{"formula": "Al2Co3", "sg": "R-3m, no. 166", "xc": "PBEsol+DMFT", "calculated band gap [eV]": 0.0}
{"formula": "ZrNi2Cu", "sg": "I-4m2", "xc": "EAM (force field)", "lowest optical phonon at the zone centre (negative if imaginary) [cm⁻¹]": 142.6}
{"formula": "MgS4Zn3", "sg": "P-43m, no. 215", "xc": "PBEsol", "remark": "without LO-TO splitting", "highest zone-center phonon [cm⁻¹]": 362}
{"formula": "Y2In2AlN5", "sg": "R-3m", "case": "+4.5% shear strain between [0001] and [11-20]", "xc": "r2SCAN", "lowest optical phonon at the zone centre (negative if imaginary) [cm⁻¹]": 74.35, "mean electronic relative permittivity": 7.793, "long-wavelength refractive index (mean over directions)": 2.792}
{"formula": "Bi2CrInO6", "sg": "R3, no. 146", "xc": "PBEsol+DMFT", "calculated band gap [eV]": 2.3}
{"formula": "2H-NbS2", "sg": "P63/mmc, no. 194", "case": "+3% uniaxial strain along [11-20], other dimensions held", "expt.": "unstrained NbS2 (3-layer polytype, R3m): highest zone-centre phonon = 450 cm⁻¹ (Raman spectroscopy)", "xc": "HSE06+D3(BJ)", "remark": "without LO-TO splitting", "highest zone-center phonon [cm⁻¹]": 425}
{"formula": "Al2BaPt2", "sg": "I4/mmm, no. 139", "xc": "PBEsol", "remark": "without LO-TO splitting", "highest zone-center phonon [cm⁻¹]": 297}
{"formula": "NiPt", "sg": "R-3m, no. 166", "case": "+2.25% biaxial strain in the (10-10) plane, other dimensions held", "xc": "r2SCAN", "remark": "without LO-TO splitting", "highest zone-center phonon [cm⁻¹]": 197}